First-principles data

Ir3Si2 (P-3m1), dilute Au solute
functional: r2SCAN
solution enthalpy ΔH_sol of gold: 1.18 eV
enthalpy of solution of Au at saturation: 1.18 eV
misfit volume of Au: 4.4 Å^3

Sc15PdGe32 (Cm)
functional: r2SCAN
calculated density: 5.85 g/cc
energy above the lowest-energy combination of other phases: 61 meV atom⁻¹
E_coh per atom: 4.45 eV/atom
density of states at the Fermi level: 0.38 per eV per atom

Hf2TcIn (Fm-3m)
functional: r²SCAN+rVV10
average volume per atom: 19.0 Å3/atom

α-quartz silicon(IV) oxide, point defect Ga_Si
functional: the study of a defect (r²SCAN, along one configuration coordinate)
full width at half-maximum (FWHM) of the defect-related PL band at 300 K: 0.84 eV
Huang-Rhys factor of the defect: 17.6

AgSbSe (Pnma), (100) surface
functional: RPBE
remark: relaxed again to a volume 11% larger than its try's
RPBE ΔE_ads(*H): 1.01 eV

ε-copper(I) antimonide
functional: PBEsol
average volume per atom: 14.3 Å3/atom

K2Pd2Sn (P-3m1)
functional: r2SCAN
total magnetic moment per atom: 0.00 Bohr magnetons per atom

orthorhombic YTiO3
functional: r²SCAN+U
theoretical electronic band gap: 1.20 eV
measured: band gap 0.6 eV (single crystal, 4 K, absorption onset)